DFT results

Stillinger-Weber (force field) gives orthorhombic CdHg<sub>6</sub>S<sub>6</sub>Se in No. 44 a K<sub>0</sub> of 65 GPa. DFT (PBEsol) gives tetragonal Al<sub>5</sub>Co<sub>2</sub>Ni<sub>2</sub>Ru in No. 99 a K<sub>0</sub> of 186 GPa. DFT (PBEsol) gives tetragonal Al<sub>2</sub>BiP in No. 122 a K<sub>0</sub> of 62 GPa. PET-OMAD-S (machine-learned potential) predicts that hexagonal CaPd<sub>12</sub> in No. 191 has a K<sub>0</sub> of 163 GPa. EAM (force field) gives PtPd3Ni4 in I4/mmm a K<sub>0</sub> of 170 GPa. r2SCAN meta-GGA gives orthorhombic AcI<sub>2</sub>O<sub>4</sub>Sr<sub>2</sub>Y in No. 38 a K<sub>0</sub> of 39 GPa. r2SCAN meta-GGA gives zincblende indium phosphide in No. 216 a K<sub>0</sub> of 68 GPa. Experimentally, InP (F-43m) has a bulk modulus of 71 GPa (from measured elastic constants). rVV10 predicts that tetragonal MnRuSe<sub>2</sub> in No. 115 has a K<sub>0</sub> of 40 GPa. MACE-MPA-0 (machine-learned potential) gives orthorhombic Co<sub>2</sub>Ga<sub>3</sub>Ti in No. 63 a K<sub>0</sub> of 109 GPa. HSE06 hybrid DFT predicts that hexagonal Al<sub>2</sub>CaPd<sub>3</sub> in No. 191 has a K<sub>0</sub> of 110 GPa. MACE-MPA-0 (machine-learned potential) predicts that V2CuGa in P21/m has a K<sub>0</sub> of 131 GPa. r2SCAN meta-GGA gives hexagonal ordered Ta<sub>0.5</sub>Nb<sub>0.5</sub>Pd<sub>3</sub> in No. 187 a K<sub>0</sub> of 220 GPa. DFT (PBEsol) predicts that monoclinic AuCa<sub>2</sub>Ir<sub>2</sub>Ru in No. 12 has a K<sub>0</sub> of 155 GPa. SevenNet-0 (machine-learned potential) predicts that orthorhombic AgCs<sub>2</sub>CuO<sub>4</sub> in No. 38 has a K<sub>0</sub> of 28 GPa. MACE-MPA-0+D3(BJ) (machine-learned potential) predicts that monoclinic S<sub>7</sub>SeSn<sub>3</sub>Zr in No. 6 has a K<sub>0</sub> of 39 GPa. PET-OMAD-S (machine-learned potential) predicts that monoclinic Ir<sub>3</sub>Mg<sub>2</sub>Zn<sub>6</sub> in No. 12 has a K<sub>0</sub> of 141 GPa.